DFT results

Compound, Symmetry, System, observed, Functional, Cell volume per atom [Å3/atom]
ordered ZnS0.6Se0.4, "R3m, no. 160", -1.5% uniaxial strain along [0001], -, vdW-DF2, 22.5
TaNiGa, P-62m, -, -, DFT-PBEsol, 13.9
CaAl2Te4, "I422, no. 97", +2% biaxial strain in the (110) plane, -, DFT-HSE06, 32.6
Pd2CuSn, "Fm-3m, no. 225", at 4 GPa, -, rSCAN, 15.0
Au2GaSn2, "Cmc2_1, no. 36", -, -, SevenNet-l3i5 (machine-learned potential), 25.2
Co3AgAl4, "P4/mmm, no. 123", -, -, DFT-r2SCAN, 12.5
TaPt3Se8, "C2/m, no. 12", +0.8% uniaxial strain along [001], -, HSE06+D3(BJ), 20.3
In5BP6, "C2/m, no. 12", -, -, DFT-r2SCAN, 20.1
Sc4PSeS2, "P2/m, no. 10", -1% biaxial strain in the (100) plane, -, PET-OMat-S (machine-learned potential), 18.6
Ir2PtNi, I-4m2, -, -, DFT-r2SCAN, 13.6
ordered W0.5Mo0.5Co3, "P-6m2, no. 187", -, -, DFT-r2SCAN, 11.4
α′-Ag3In, "Pm-3m, no. 221", -, volume = 17.79 Å³/atom (diffraction), DFT-PBEsol, 17.7